Computed values

Ge2SnN4 in R3m was studied in r2SCAN, where its theoretical VBM–CBM gap equals 1.1 eV.
Within PET-OMat-S (machine-learned potential), HfZrTiN3 in P3m1 is found to have a lowest optical-branch frequency at the BZ center (negative for an imaginary mode) of 118.0 cm^-1.
Within PBEsol, PbSnO3 in C2/m is found to have a theoretical minimum direct band gap of 1.444 eV. In the lab, PbSnO3 (Fd-3m) shows a band gap of 2.8 eV (powder, UV-vis diffuse reflectance).
Zn2SeTe in P-4m2 was studied in PBEsol, where its volume per atom equals 25 Å^3/atom.
triclinic Mn5Na2O10 in P-1 was studied in PBE+U, where its maximum local spin moment equals 3.880 μ_B.
Within HSE06, monoclinic GeSi7 in Cm is found to have a theoretical minimum direct band gap of 1.452 eV.
Within PBEsol, trigonal NiPd in P-3m1 is found to have an elastic constant C12 of 165.1 GPa, an elastic constant C13 of 153.6 GPa, an elastic constant C33 of 312.9 GPa, an elastic constant C44 of 45.08 GPa, a maximum local spin moment of 0.786 μ_B and a polarization-averaged intraband plasma energy of 5.857 eV.
LiSbTa2N4 in I-4m2 was studied in PET-MAD-S 1.6 (machine-learned potential), where its formation energy from the elements equals -0.5 eV/atom.
Within PBEsol, hexagonal WCrN2 in P-6m2 (remark: not the ground state) is found to have a density of states N(E) averaged over approximately EF ± 0.2 eV of 0.788 states/eV per atom, an average Fermi velocity of 3.401 10⁵ m/s, a spin polarization around the Fermi energy of 11.98 % and a maximum local spin moment of 0.335 μ_B.
orthorhombic RuAsP in Pmn2_1 (-2.25% uniaxial deformation along [001], cell otherwise fixed) was studied in PBE (remark: without LO-TO splitting), where its highest Γ-point phonon frequency equals 458 cm^-1.
Within r2SCAN, monoclinic Al7Ag4Co in P2/m (P = 4 GPa) is found to have a volume per atom of 16 Å^3/atom.
Within MACE-MPA-0+D3(BJ) (machine-learned potential), rhombohedral yttrium monoaluminate (YAlO3) in R32 (-3% uniaxial deformation along [0001], cell otherwise fixed) is found to have a ΔE vs. the undeformed cell of 7.722 meV atom⁻¹ and a σ (uniaxial, tension positive) of -7.155 GPa.
tetragonal NiW in P4/mmm (+1.6% equibiaxial strain in (001), other strain components zero) was studied in LDA, where its theoretical VBM–CBM gap equals 0.0 eV.
Within PBE, trigonal Cs3SbAsI9 in P3m1 is found to have a lattice constant a of 8.552 Å, a c of 10.48 Å, a theoretical density of 4.347 g/cm^3 and a mean NN distance of 3.186 Å.
Within MACE-MPA-0 (machine-learned potential), trigonal Nb3CP2 in P-3m1 is found to have an incompressibility of 180 GPa.
Within PBE, tetragonal AlGa2PAs2 in I-4m2 (biaxially strained by +1% in the (001) plane) is found to have a strain component in the direction normal to (001) of -0.878 %.
EuPtSb in Pnma was studied in PBE+U, where its formation energy from the elements equals -1.0 eV/atom.
orthorhombic Mo2TiHfSi4 in Pmm2 was studied in rev-vdW-DF2, where its density of states N(E) averaged over approximately EF ± 0.2 eV equals 0.531 states/eV per atom.
Within PET-OMat-S (machine-learned potential), monoclinic In6Se7 in P2_1/m is found to have a volume per atom of 27 Å^3/atom. When In6Se7 (P21) is measured, the volume is 25.55 Å³/atom (diffraction).
monoclinic ZnCd5S5Se in P2 was studied in LDA (remark: doubtful: it includes the strain energy of another functional's geometry), where its formation energy from the elements equals -0.7 eV/atom.
Within HSE06, wurtzite indium mononitride in P6_3mc is found to have a theoretical minimum direct band gap of 0.595 eV. When it is measured, the band gap is 0.7 eV (300 K, direct).
Within r²SCAN+D4, AuMg3 in P63/mmc (on the lattice of AuHg3) (remark: doubtful) is found to have a density of states N(E) averaged over approximately EF ± 0.2 eV of 0.384 states/eV per atom.
WC-type molybdenum monophosphide (biaxially strained by +2% in the (10-10) plane) was studied in SevenNet-l3i5 (machine-learned potential), where its lowest optical-branch frequency at the BZ center (negative for an imaginary mode) equals 302.5 cm^-1.
Within LDA, L11 CuPt in R-3m (+2% equibiaxial strain in (0001), other strain components zero) is found to have a density of states N(E) averaged over approximately EF ± 0.2 eV of 0.425 states/eV per atom, an average Fermi velocity of 7.292 10⁵ m/s and an average in-plane stress (tensile positive) of 10.74 GPa.
A 2D form of gallium monoselenide (GaSe) (biaxial strain ε∥ = -1%) was studied in r2SCAN, where its EA equals 3.4 eV.
Within PBEsol, tetragonal Cd2TeSe in P-4m2 (biaxially strained by -2.4% in the (110) plane) is found to have a theoretical minimum direct band gap of 0.367 eV.
hexagonal trirubidium antimonide in P6_3/mmc (biaxially strained by +1.2% in the (0001) plane) was studied in PBE0@PBE, where its theoretical minimum direct band gap equals 1.368 eV. Experiment gives Rb3Sb (cubic, Li3Bi type, Fm-3m) a band gap of 1.0 eV (p-type).
tetragonal SnMgSe2 in P4/mmm was studied in revPBE, where its formation energy from the elements equals -0.7 eV/atom.
monoclinic Ga3InSe4 in Cm (biaxially strained by +1.6% in the (100) plane) was studied in r²SCAN+D3(BJ), where its theoretical VBM–CBM gap equals 0.8 eV.
tetragonal ZrHfBa2O6 in P4/mmm (uniaxial strain ∥ [110]: -1%) was studied in SevenNet-0 (machine-learned potential), where its ΔE vs. the undeformed cell equals 1.080 meV atom⁻¹ and its σ (uniaxial, tension positive) equals -2.292 GPa.
Within PBEsol, orthorhombic SnCuO2 in Imma (biaxially strained by +1% in the (100) plane) is found to have a total magnetic moment per atom of 0.1 μB per atom.
Within r2SCAN, InGa2P2As in P3m1 (at 4 GPa) (remark: without LO-TO splitting) is found to have a highest Γ-point phonon frequency of 379 cm^-1.